Computed values

| crystal | space group | system | functional | remark | result | experiment |
|---|---|---|---|---|---|---|
| Pd3Ni3GeSi2 | P-6 | - | WC | doubtful: it includes the strain energy of another functional's geometry | energy of formation -0.6 eV per atom | - |
| Mg2ZnO3 | P-3m1 | +1.6% uniaxial strain along [0001], other dimensions held | PET-OMat-S+D3(BJ) (machine-learned potential) | - | energy relative to the unstrained cell 2.511 meV/atom; uniaxial stress, positive in tension 5.192 GPa | - |
| lead germanide PbGe$_{3}$ | P$\bar{4}$m2 | - | LDA | - | lowest optical phonon at the zone centre (negative if imaginary) 51.09 cm⁻¹ | - |
| BAlSb$_{2}$ | P3m1 | - | PET-MAD-S 1.6 (machine-learned potential) | - | volume 23 Å³ per atom | - |
| MoSSe | - | freestanding sheet, uniaxial strain of +2.4% parallel to the shortest primitive vector | GFN1-xTB (tight binding) | - | energy relative to the unstrained cell 4.101 meV/atom; uniaxial stress, positive in tension 1.669 N/m | - |
| GaN | P63/mmc | - | LAK | - | volume 10 Å³ per atom | GaN (P63mc): volume 11.52 Å³/atom (diffraction) |
| YAlO3 | R3 | - | PBE | doubtful: the result may have an error that comes from the set-up or the analysis | mean distance from the Y site to its first shell of neighbours 2.242 Å | - |
| ZrSi$_{2}$O$_{6}$ | C222 | - | PBE | - | volume 17 Å³ per atom | - |
| hafnium niobium nitride Hf$_{2}$NbN$_{3}$ | P$\bar{3}$m1 | - | PBEsol | - | volume 11 Å³ per atom | - |
| strontium nickel vanadium oxide SrNiV$_{3}$O$_{8}$ | R$\bar{3}$m | - | PBE+U | - | largest spin moment on one atom 1.770 μB | - |
| ordered Cd$_{0.5}$Zn$_{0.5}$S | P$\bar{4}$m2 | uniaxially strained by +1% along [110] | LDA | - | mean electron mass 0.14 electron masses | - |
| Cd$_{2}$Zn$_{3}$SeTe$_{4}$ | Imm2 | - | Stillinger-Weber (force field) | - | shear modulus (Hill average) 21.83 GPa; Young's modulus (Hill average) 57.27 GPa | - |
| intermetallic Au$_{5}$Ag$_{6}$In$_{3}$ | P3m1 | - | PBE+D3(BJ) | doubtful: it includes the strain energy of another functional's geometry | energy of formation 0.0 eV per atom | - |
| ScAl3O6 | R3 | - | PBE | doubtful: it includes the strain energy of another functional's geometry | energy of formation -3.0 eV per atom | - |
| hafnium tungsten carbide Hf$_{4}$WC$_{5}$ | R$\bar{3}$m | - | MACE-MPA-0 (machine-learned potential) | - | elastic constant C44 224.0 GPa; Poisson's ratio (Hill average) 0.233; longitudinal speed of sound in a polycrystal 6.645 km/s; transverse speed of sound in a polycrystal 3.922 km/s; elastic Debye temperature 564.4 K | - |
| niobium aluminum carbide Nb$_{3}$AlC$_{2}$ | P6$_{3}$/mmc | - | PET-OMat-S (machine-learned potential) | - | energy of formation -0.5 eV per atom | - |